Task: estimate the PBEsol+D3(BJ) result for a neutral oxygen monovacancy (VO) in stishovite (silicon dioxide) (24-atom supercell).
Answer: calculated max. energy gap near E_F 3.679 eV and calculated HOMO-LUMO gap 3.679 eV
Experimentally, undoped SiO2 (P42/mnm) has an optical gap of 8.75 eV (single crystal, 290 K, optical absorption threshold).

Q: What does DD-PBE0 give for a neutral sulfur monovacancy (VS) (next to 4 Mg) in MgCdS₂ [R3m] (32-atom supercell)?
A: The calculated max. energy gap near E_F is 2.053 eV and the calculated HOMO-LUMO gap is 2.053 eV.

Q: What does PBE0 give for Pt₃Pd₃S₁₁Cl [P1] (far configuration)?
A: The calculated max. energy gap near E_F is 0.944 eV and the calculated HOMO-LUMO gap is 0.421 eV.

Q: What does HSE give for sulfur-site bismuth (BiS) in GdSF (gadolinium fluorosulfide) [P4/nmm] (1 of 8 replaced)?
A: The calculated max. energy gap near E_F is 0.454 eV, the calculated HOMO-LUMO gap is 0.340 eV, the total magnetic moment per cell is 57 μ_B and the maximum spin magnetic moment on a single atom is 6.948 μ_B.
Experiment gives undoped GdSF (P4/nmm) a band gap of 2.53 eV (optical absorption edge).

Q: What does HSE12s give for neutral indium on the gallium site (InGa) (next to 1 As and 3 P) in In₄Ga₂P₃As₃ [Pm] (24-atom supercell)?
A: The calculated max. energy gap near E_F is 1.040 eV and the calculated HOMO-LUMO gap is 1.040 eV.

Task: estimate the HSE result for a neutral Ta vacancy in Ag3TaSe2Te2 [Cmm2] (32-atom cell) (remark: doubtful: the moment doesn't fit the electron count, so bands are partly filled on this k-mesh).
Answer: calculated max. energy gap near E_F 1.152 eV, calculated HOMO-LUMO gap 0.000 eV, total magnetic moment per cell 1.76 μ_B and maximum spin magnetic moment on a single atom 0.441 μ_B

Task: estimate the HSE result for phosphorus-site tellurium (TeP) in FePSe [P2₁/c] (1 of 12 replaced).
Answer: calculated max. energy gap near E_F 0.572 eV and calculated HOMO-LUMO gap 0.000 eV

Task: estimate the r2SCAN50 result for gallium-site beryllium (BeGa) in beta-gallium(II) selenide [P6₃/mmc] (Be doping level: 6.25%).
Answer: calculated max. energy gap near E_F 2.018 eV and calculated HOMO-LUMO gap 0.000 eV
When undoped GaSe (P63/mmc) is measured, the band gap is 2.0 eV.

Q: What does GGA-PBEsol give for gallium-site silicon (SiGa) (site 1 of 2) in ZnGa₄GeN₆ [Cm] (1 of 12 replaced)?
A: The calculated max. energy gap near E_F is 1.251 eV and the calculated HOMO-LUMO gap is 0.000 eV.

Q: What does GGA-PBEsol give for a neutral argon interstitial (Arᵢ) in InGa₃Al₂N₆ [P3m1] (36-atom supercell)?
A: The calculated max. energy gap near E_F is 1.119 eV and the calculated HOMO-LUMO gap is 1.119 eV.

Q: What does rev-vdW-DF2 give for P substituting for As in GaAlAsSb [P-4m2] (1 in 8)?
A: The calculated max. energy gap near E_F is 0.448 eV and the calculated HOMO-LUMO gap is 0.448 eV.

Q: What does HSE give for iron-site manganese (MnFe) in BaFe₂B₂O₇ [R32] (1 of 6 replaced) (remark: not the ground state)?
A: The calculated max. energy gap near E_F is 3.520 eV, the calculated HOMO-LUMO gap is 3.520 eV, the total magnetic moment per cell is 29 μ_B and the maximum spin magnetic moment on a single atom is 4.180 μ_B.